Simulation summary

r²SCAN+rVV10 gives Cu2ZnGeTe4 (I-42m) a directionally averaged linear thermal expansion coefficient αL at 1000 K of 10.3 ppm/K and a directionally averaged linear thermal expansion coefficient αL at 1300 K of 10.5 ppm/K.

r2SCAN predicts that Li2TaNbO6 (R3) has a directionally averaged linear thermal expansion coefficient αL at 1000 K of 14.9 ppm/K.

r2SCAN predicts that Sr3Ga3SbSi2O14 (P321, no. 150) has a directionally averaged linear thermal expansion coefficient αL at 1000 K of 8.0 ppm/K and a directionally averaged linear thermal expansion coefficient αL at 1300 K of 8.1 ppm/K.

r2SCAN gives Ag2GeS3 (Cmc21) a directionally averaged linear thermal expansion coefficient αL at 100 K of 2.4 ppm/K, a directionally averaged linear thermal expansion coefficient αL at 200 K of 5.8 ppm/K, a directionally averaged linear thermal expansion coefficient αL at room temperature of 6.9 ppm/K, a directionally averaged linear thermal expansion coefficient αL at 400 K of 7.4 ppm/K, a directionally averaged linear thermal expansion coefficient αL at 500 K of 7.6 ppm/K and a directionally averaged linear thermal expansion coefficient αL at 700 K of 7.8 ppm/K.

r2SCAN predicts that Zn2SeS (P-4m2, no. 115) has a directionally averaged linear thermal expansion coefficient αL at 100 K of 3.3 ppm/K, a directionally averaged linear thermal expansion coefficient αL at 200 K of 6.6 ppm/K, a directionally averaged linear thermal expansion coefficient αL at room temperature of 7.7 ppm/K, a directionally averaged linear thermal expansion coefficient αL at 400 K of 8.1 ppm/K, a directionally averaged linear thermal expansion coefficient αL at 500 K of 8.3 ppm/K and a directionally averaged linear thermal expansion coefficient αL at 700 K of 8.4 ppm/K.

r²SCAN+rVV10 predicts that Bi2OS2 (P4/nmm, no. 129) has a directionally averaged linear thermal expansion coefficient αL at 1000 K of 15.8 ppm/K.

r2SCAN gives SmIr2Si2 (I4/mmm, no. 139) a directionally averaged linear thermal expansion coefficient αL at 1000 K of 7.6 ppm/K and a directionally averaged linear thermal expansion coefficient αL at 1300 K of 7.6 ppm/K.

r2SCAN gives ZrF4 (P21/c, no. 14) a directionally averaged linear thermal expansion coefficient αL at 100 K of 3.1 ppm/K, a directionally averaged linear thermal expansion coefficient αL at 200 K of 7.0 ppm/K, a directionally averaged linear thermal expansion coefficient αL at room temperature of 8.8 ppm/K, a directionally averaged linear thermal expansion coefficient αL at 400 K of 9.6 ppm/K, a directionally averaged linear thermal expansion coefficient αL at 500 K of 10.0 ppm/K and a directionally averaged linear thermal expansion coefficient αL at 700 K of 10.4 ppm/K.

r2SCAN gives Zr3Zn3C (Fd-3m, no. 227) a directionally averaged linear thermal expansion coefficient αL at 100 K of 6.4 ppm/K, a directionally averaged linear thermal expansion coefficient αL at 200 K of 9.0 ppm/K, a directionally averaged linear thermal expansion coefficient αL at room temperature of 9.9 ppm/K, a directionally averaged linear thermal expansion coefficient αL at 400 K of 10.4 ppm/K, a directionally averaged linear thermal expansion coefficient αL at 500 K of 10.6 ppm/K and a directionally averaged linear thermal expansion coefficient αL at 700 K of 10.9 ppm/K.

r2SCAN predicts that Th3P4-type Hf3N4 has a directionally averaged linear thermal expansion coefficient αL at 1000 K of 11.5 ppm/K and a directionally averaged linear thermal expansion coefficient αL at 1300 K of 11.6 ppm/K.

r2SCAN gives CrB-type CaSi a directionally averaged linear thermal expansion coefficient αL at 1000 K of 14.1 ppm/K.

r2SCAN predicts that V2C (P-3m1) has a directionally averaged linear thermal expansion coefficient αL at 1000 K of 7.1 ppm/K and a directionally averaged linear thermal expansion coefficient αL at 1300 K of 7.3 ppm/K.

r2SCAN predicts that TiAl3 (I4/mmm, no. 139) has a directionally averaged linear thermal expansion coefficient αL at 100 K of 4.3 ppm/K, a directionally averaged linear thermal expansion coefficient αL at 200 K of 8.8 ppm/K, a directionally averaged linear thermal expansion coefficient αL at room temperature of 10.3 ppm/K, a directionally averaged linear thermal expansion coefficient αL at 400 K of 11.0 ppm/K, a directionally averaged linear thermal expansion coefficient αL at 500 K of 11.3 ppm/K and a directionally averaged linear thermal expansion coefficient αL at 700 K of 11.6 ppm/K.

r2SCAN gives A15 V3Co a directionally averaged linear thermal expansion coefficient αL at 1000 K of 7.7 ppm/K and a directionally averaged linear thermal expansion coefficient αL at 1300 K of 7.8 ppm/K.

r2SCAN predicts that Ba4Hf3O10 (I4/mmm, no. 139) has a directionally averaged linear thermal expansion coefficient αL at 100 K of 4.7 ppm/K, a directionally averaged linear thermal expansion coefficient αL at 200 K of 6.4 ppm/K, a directionally averaged linear thermal expansion coefficient αL at room temperature of 7.3 ppm/K, a directionally averaged linear thermal expansion coefficient αL at 400 K of 7.8 ppm/K, a directionally averaged linear thermal expansion coefficient αL at 500 K of 8.1 ppm/K and a directionally averaged linear thermal expansion coefficient αL at 700 K of 8.3 ppm/K.

r2SCAN predicts that LaPd (Cmcm, no. 63) has a directionally averaged linear thermal expansion coefficient αL at 1000 K of 13.5 ppm/K.

r2SCAN predicts that Ti4C3N (Pm-3m, no. 221) has a directionally averaged linear thermal expansion coefficient αL at 100 K of 1.8 ppm/K, a directionally averaged linear thermal expansion coefficient αL at 200 K of 4.7 ppm/K, a directionally averaged linear thermal expansion coefficient αL at room temperature of 6.4 ppm/K, a directionally averaged linear thermal expansion coefficient αL at 400 K of 7.3 ppm/K, a directionally averaged linear thermal expansion coefficient αL at 500 K of 7.8 ppm/K and a directionally averaged linear thermal expansion coefficient αL at 700 K of 8.3 ppm/K.

r2SCAN predicts that CrB-type NbB has a directionally averaged linear thermal expansion coefficient αL at 100 K of 1.6 ppm/K, a directionally averaged linear thermal expansion coefficient αL at 200 K of 3.8 ppm/K, a directionally averaged linear thermal expansion coefficient αL at room temperature of 5.0 ppm/K, a directionally averaged linear thermal expansion coefficient αL at 400 K of 5.7 ppm/K, a directionally averaged linear thermal expansion coefficient αL at 500 K of 6.1 ppm/K and a directionally averaged linear thermal expansion coefficient αL at 700 K of 6.4 ppm/K. Experimentally, NbB (Cmcm) has a linear thermal expansion coefficient of 12.9 10⁻⁶/K (δ, CrB type).

r2SCAN gives Zr2Co2In (P4/mbm, no. 127) a directionally averaged linear thermal expansion coefficient αL at 100 K of 6.4 ppm/K, a directionally averaged linear thermal expansion coefficient αL at 200 K of 8.7 ppm/K, a directionally averaged linear thermal expansion coefficient αL at room temperature of 9.2 ppm/K, a directionally averaged linear thermal expansion coefficient αL at 400 K of 9.5 ppm/K, a directionally averaged linear thermal expansion coefficient αL at 500 K of 9.6 ppm/K and a directionally averaged linear thermal expansion coefficient αL at 700 K of 9.7 ppm/K.

r2SCAN predicts that GaAl3O6 (R-3, no. 148) has a directionally averaged linear thermal expansion coefficient αL at 200 K of 4.0 ppm/K, a directionally averaged linear thermal expansion coefficient αL at room temperature of 5.9 ppm/K, a directionally averaged linear thermal expansion coefficient αL at 400 K of 7.0 ppm/K, a directionally averaged linear thermal expansion coefficient αL at 500 K of 7.6 ppm/K, a directionally averaged linear thermal expansion coefficient αL at 700 K of 8.2 ppm/K and a directionally averaged linear thermal expansion coefficient αL at 1000 K of 8.6 ppm/K.

r2SCAN gives defect chalcopyrite MnGa2Se4 a directionally averaged linear thermal expansion coefficient αL at 100 K of 5.0 ppm/K, a directionally averaged linear thermal expansion coefficient αL at 200 K of 7.6 ppm/K, a directionally averaged linear thermal expansion coefficient αL at room temperature of 8.3 ppm/K, a directionally averaged linear thermal expansion coefficient αL at 400 K of 8.6 ppm/K, a directionally averaged linear thermal expansion coefficient αL at 500 K of 8.7 ppm/K and a directionally averaged linear thermal expansion coefficient αL at 700 K of 8.9 ppm/K.

r2SCAN predicts that SrTa4O11 (P6322, no. 182) has a directionally averaged linear thermal expansion coefficient αL at 100 K of 2.2 ppm/K, a directionally averaged linear thermal expansion coefficient αL at 200 K of 3.7 ppm/K, a directionally averaged linear thermal expansion coefficient αL at room temperature of 4.8 ppm/K, a directionally averaged linear thermal expansion coefficient αL at 400 K of 5.4 ppm/K, a directionally averaged linear thermal expansion coefficient αL at 500 K of 5.7 ppm/K and a directionally averaged linear thermal expansion coefficient αL at 700 K of 6.1 ppm/K.

r2SCAN gives B20 CoSi a directionally averaged linear thermal expansion coefficient αL at 100 K of 3.4 ppm/K, a directionally averaged linear thermal expansion coefficient αL at 200 K of 7.2 ppm/K, a directionally averaged linear thermal expansion coefficient αL at room temperature of 8.7 ppm/K, a directionally averaged linear thermal expansion coefficient αL at 400 K of 9.3 ppm/K, a directionally averaged linear thermal expansion coefficient αL at 500 K of 9.7 ppm/K and a directionally averaged linear thermal expansion coefficient αL at 700 K of 10.0 ppm/K. Experiment gives CoSi (P213) a linear thermal expansion coefficient of 9.8 10⁻⁶/K (300 K, dilatometry).

r2SCAN predicts that farringtonite Mg3(PO4)2 (P21/c) has a directionally averaged linear thermal expansion coefficient αL at 1000 K of 10.3 ppm/K.

r2SCAN predicts that LaFeSi (P4/nmm) has a directionally averaged linear thermal expansion coefficient αL at 100 K of 7.2 ppm/K, a directionally averaged linear thermal expansion coefficient αL at 200 K of 9.9 ppm/K, a directionally averaged linear thermal expansion coefficient αL at room temperature of 10.8 ppm/K, a directionally averaged linear thermal expansion coefficient αL at 400 K of 11.2 ppm/K, a directionally averaged linear thermal expansion coefficient αL at 500 K of 11.4 ppm/K and a directionally averaged linear thermal expansion coefficient αL at 700 K of 11.6 ppm/K.

r²SCAN+rVV10 gives black P (Cmce) a directionally averaged linear thermal expansion coefficient αL at 1000 K of 7.8 ppm/K and a directionally averaged linear thermal expansion coefficient αL at 1300 K of 7.7 ppm/K.

r²SCAN+U gives Sr3NiPtO6 (R-3c, no. 167) a directionally averaged linear thermal expansion coefficient αL at 1000 K of 14.1 ppm/K.

r2SCAN predicts that Ga7BN8 (Cm, no. 8) has a directionally averaged linear thermal expansion coefficient αL at 200 K of 2.8 ppm/K, a directionally averaged linear thermal expansion coefficient αL at room temperature of 4.3 ppm/K, a directionally averaged linear thermal expansion coefficient αL at 400 K of 5.3 ppm/K, a directionally averaged linear thermal expansion coefficient αL at 500 K of 5.8 ppm/K, a directionally averaged linear thermal expansion coefficient αL at 700 K of 6.4 ppm/K and a directionally averaged linear thermal expansion coefficient αL at 1000 K of 6.7 ppm/K.

r2SCAN gives dolomite-type SrSn(BO3)2 (R-3, no. 148) a directionally averaged linear thermal expansion coefficient αL at 100 K of 1.6 ppm/K, a directionally averaged linear thermal expansion coefficient αL at 200 K of 3.4 ppm/K, a directionally averaged linear thermal expansion coefficient αL at room temperature of 4.5 ppm/K, a directionally averaged linear thermal expansion coefficient αL at 400 K of 5.1 ppm/K, a directionally averaged linear thermal expansion coefficient αL at 500 K of 5.5 ppm/K and a directionally averaged linear thermal expansion coefficient αL at 700 K of 5.9 ppm/K.

r2SCAN gives kyawthuite (BiSbO4) (C2/c) a directionally averaged linear thermal expansion coefficient αL at 100 K of 4.3 ppm/K, a directionally averaged linear thermal expansion coefficient αL at 200 K of 7.0 ppm/K, a directionally averaged linear thermal expansion coefficient αL at room temperature of 8.5 ppm/K, a directionally averaged linear thermal expansion coefficient αL at 400 K of 9.3 ppm/K, a directionally averaged linear thermal expansion coefficient αL at 500 K of 9.8 ppm/K and a directionally averaged linear thermal expansion coefficient αL at 700 K of 10.2 ppm/K.

r2SCAN predicts that YSn2 (Cmcm) has a directionally averaged linear thermal expansion coefficient αL at 100 K of 11.8 ppm/K, a directionally averaged linear thermal expansion coefficient αL at 200 K of 13.9 ppm/K, a directionally averaged linear thermal expansion coefficient αL at room temperature of 14.4 ppm/K, a directionally averaged linear thermal expansion coefficient αL at 400 K of 14.6 ppm/K, a directionally averaged linear thermal expansion coefficient αL at 500 K of 14.8 ppm/K and a directionally averaged linear thermal expansion coefficient αL at 700 K of 14.9 ppm/K.

r2SCAN predicts that SnGe7 (P-43m, no. 215) has a directionally averaged linear thermal expansion coefficient αL at 1000 K of 7.8 ppm/K and a directionally averaged linear thermal expansion coefficient αL at 1300 K of 7.9 ppm/K.